DFT results

PBEsol gives SrCa3Se4 (Pm-3m, no. 221) a volume of 26.6 Å³/atom.

PBEsol gives the Ga4PAs3(010) surface (Cm, no. 8) (10.1 Å film) a calculated band gap of 0.73 eV. In experiments on Ga4PAs3 (alloy, F-43m), the band gap is 1.72 eV (film, photoluminescence).

PBE+D3 predicts that P substituting for Se (site 3 of 3) in SnGeSSe3 (P3m1) (1 in 12) (remark: doubtful: it relaxed to a cell whose proportions differ from the given one's by over 8%) has a calculated gap between filled and empty levels of 0.000 eV.

PBEsol gives a Nb dopant on a Mo site in wulfenite (PbMoO4) (1 in 4) a substitution energy of -0.21 eV.